DFT results

At the HSE06 level, MoZn3 (Pmm2) (remark: doubtful: it includes the strain energy of another functional's geometry) shows a ΔHf of 0.17 eV per atom.
According to PET-OMat-S (machine-learned potential), RuWP2 (P63/mmc) has a ΔHf of -0.42 eV per atom.
According to MACE-MPA-0+D3(BJ) (machine-learned potential), Ca4ZnO5 (I4) has a ΔHf of -2.86 eV per atom.
According to PBEsol, Ni2As (Fm-3m) has a ΔHf of -0.23 eV per atom.
At the r2SCAN level, BaAlSn (P-6m2) shows a ΔHf of -0.57 eV per atom.
At the r2SCAN level, ScMo2B4 (Immm) shows a ΔHf of -0.71 eV per atom.
At the PBEsol level, HfPd (Pmma) shows a ΔHf of -0.63 eV per atom. As measured, HfPd (Cmcm) has a formation enthalpy of -134.8 kJ/mol (high-temperature mixing calorimetry at 1400 K).
According to PET-MAD-S 1.6 (machine-learned potential), ordered In0.25Ga0.25Al0.5P0.5Sb0.5 (Pm) has a ΔHf of -0.35 eV per atom.
At the HSE06 level, Sc2AlTl (Fm-3m) shows a ΔHf of -0.35 eV per atom.
At the OFR2 level, KGaH (R-3m) shows a ΔHf of -0.23 eV per atom.
At the r2SCAN+D3(BJ)+SOC level, InGa5Bi6 (P3m1) shows a ΔHf of 0.02 eV per atom.
According to SevenNet-0+D3(BJ) (machine-learned potential), KAlSnO4 (I-4) has a ΔHf of -2.15 eV per atom.
According to PBEsol, Ba3Pb2SnS6 (C2) has a ΔHf of -1.33 eV per atom.
According to PET-OMat-S (machine-learned potential), CaIn2PbI6 (R3) has a ΔHf of -0.98 eV per atom.
According to mBEEF, Ga7P4N3 (R3m) (remark: doubtful: it includes the strain energy of another functional's geometry) has a ΔHf of -0.25 eV per atom.
At the PBEsol level, Ca2AuBi (Fm-3m) shows a ΔHf of -0.83 eV per atom.
At the LDA level, RhNiCu6 (P4/mmm) (remark: doubtful: it includes the strain energy of another functional's geometry) shows a ΔHf of 0.06 eV per atom.
According to PBEsol, In2GaAsSb2 (P3m1) has a ΔHf of -0.11 eV per atom.
At the PET-OMat-S (machine-learned potential) level, ordered In0.2Ga0.4Al0.4P (R3m) shows a ΔHf of -0.45 eV per atom.
According to PBEsol, AuGePSe (R3m) has a ΔHf of 0.00 eV per atom.
According to SCAN, ZrAuAl (F-43m) (remark: doubtful: it includes the strain energy of another functional's geometry) has a ΔHf of -0.89 eV per atom.
At the vdW-DF-C09 level, MgHgO2 (Pmmn) (remark: doubtful: it includes the strain energy of another functional's geometry) shows a ΔHf of -1.65 eV per atom.
According to LDA, BeIn2SiN4 (I-42m) has a ΔHf of -0.68 eV per atom.
At the r2SCAN+rVV10 level, MgCr2SnO6 (R3) shows a ΔHf of -2.40 eV per atom.
According to r2SCAN+D3(BJ)-ATM, BiSF (P63mc) has a ΔHf of -1.39 eV per atom.
At the r2SCAN level, Sc2ZrN3 (Immm) shows a ΔHf of -2.16 eV per atom.
According to LDA, YIr2Al3 (P6/mmm) has a ΔHf of -0.81 eV per atom.
According to PBEsol, MgHf2Pt2 (Immm) has a ΔHf of -0.77 eV per atom.
According to LDA, SnCdHg3S5 (R3m) has a ΔHf of -0.31 eV per atom.
According to RPA@r2SCAN, InPb (P4/mmm) has a ΔHf of 0.02 eV per atom. In experiments on InPb (alloy, Fm-3m), the formation enthalpy is 2.594 kJ/mol (315 K, liquid tin solution calorimetry).
At the LDA level, Zr2NbVN4 (Pmm2) (remark: doubtful: it includes the strain energy of another functional's geometry) shows a ΔHf of -1.92 eV per atom.
At the PBEsol level, LaGaOSe2 (Aem2) shows a ΔHf of -1.83 eV per atom.